Calculated properties

formula & symmetry & system & theory & remark & result & experiment \\
\hline
TiW2NbSe8 & P-6m2 & - & optPBE-vdW & - & density of states within about 0.4 eV of the Fermi energy 0.379 states/eV per atom & - \\
TiCuSb & I4/mmm & - & WC & - & density of states within about 0.2 eV of the Fermi energy 0.581 states/eV per atom & - \\
(100)-oriented TiNi5Cu2 surface & I4/mmm & film thickness 5.4 Å & r2SCAN+rVV10 & - & density of states within about 0.2 eV of the Fermi energy 0.847 states/eV per atom & - \\
Mo7Ni & Im-3m & - & HSEsol & - & density of states within about 0.4 eV of the Fermi energy 0.561 states/eV per atom & - \\
Ta2Nb7 & C2/m & - & r2SCAN & - & lattice parameter a 13.67 Å; unit-cell edge length b 4.676 Å; unit-cell parameter c 5.462 Å & - \\
(10-10)-oriented Sc3AgIn2 surface & P-3m1 & film thickness 4.3 Å & HSEsol & - & density of states within about 0.2 eV of the Fermi energy 0.788 states/eV per atom & - \\
HfPt7 & I4/mmm & (100) surface, 5.9 Å film & HSE06 & - & E_vac − E_F 5.20 eV & - \\
2H β-CuCNS & - & Br on the N site, 1 in every 8 substituted & M05-2X & - & calculated largest energy gap near the Fermi level 4.809 eV; calculated energy gap between occupied and unoccupied states 4.809 eV & undoped CuCNS (P63mc): band gap 3.6 eV \\
HfZr2S3Se3 & R3 & freestanding sheet, 3L & rVV10 & - & cleavage energy 0.40 J/m2 & - \\
CoPtNiSi3 & R3m & neutral Si vacancy defect (next to 1 Co, 3 Ni, 3 Pt and 3 Si), 24-atom supercell, elemental reference states & r2SCAN & - & defect formation energy 2.07 eV & - \\
Ta3NbPt5 & Imm2 & - & vdW-DF-cx & - & density of states within about 0.4 eV of the Fermi energy 0.887 states/eV per atom & - \\
Li2BaMg2Si2 & R-3m & - & HSE06 & - & density of states within about 0.2 eV of the Fermi energy 0.045 states/eV per atom & - \\
Mg2Zn3S3Te2 & R3m & - & PET-OMAD-S (machine-learned potential) & - & bulk modulus 54 GPa & - \\
Sc4C3 & I-43d & - & AM05 & - & calculated largest energy gap near the Fermi level 0.289 eV; calculated energy gap between occupied and unoccupied states 0.289 eV & - \\
Ag2GeSbS4 & Pmn21 & As substituting for S (site 2 of 3), 1 in 16 & SOGGA & doubtful: it includes the strain energy of another functional's geometry & ΔE_sub 0.80 eV & - \\
(11-20)-oriented RbLiRuF6 surface & P312 & film thickness 7.9 Å & r2SCAN & - & surface energy γ 0.76 J/m2 & - \\
Y4S3O4 & Amm2 & F substituting for O (site 2 of 3), 1 in 12 & PBEsol & - & calculated energy gap between occupied and unoccupied states 0.000 eV & - \\
V3W5 & Im-3m & - & r2SCAN & - & density of states within about 0.4 eV of the Fermi energy 0.623 states/eV per atom & - \\
ZrRh3Zn2 & P-3m1 & neutral Zn vacancy defect (site 1 of 3), 36-atom supercell, elemental reference states & LDA & doubtful: it includes the strain energy of another functional's geometry & defect formation energy 3.09 eV & - \\
K4Cu2AsSb & Amm2 & neutral K vacancy defect (site 2 of 2), supercell size: 32 atoms & HSE06 & doubtful & M_tot per cell 0.249 μB; maximum site-projected spin moment 0.030 μB & - \\
(010)-oriented CrCo2 surface & Cmcm & film thickness 6.4 Å & PBEsol & - & average nearest-neighbor distance 2.396 Å; slab thickness d between the centres of the outermost atoms 4.886 Å; smallest interatomic separation 2.395 Å & - \\
SrMg2WN4 & Pmn21 & neutral N vacancy (3-fold site), 32-atom cell, from the pure elements & MS0 & doubtful: it includes the strain energy of another functional's geometry & defect formation energy 3.72 eV & - \\
ZrCoGe & Pnma & (001) surface, 10.7 Å film & PBEsol & - & density of states within about 0.2 eV of the Fermi energy 0.922 states/eV per atom & - \\
MoAl5 & P6322 & Sn on the Al site (site 2 of 3), 1 in every 30 substituted & HSE06 & - & density of states within about 0.4 eV of the Fermi energy 0.161 states/eV per atom & - \\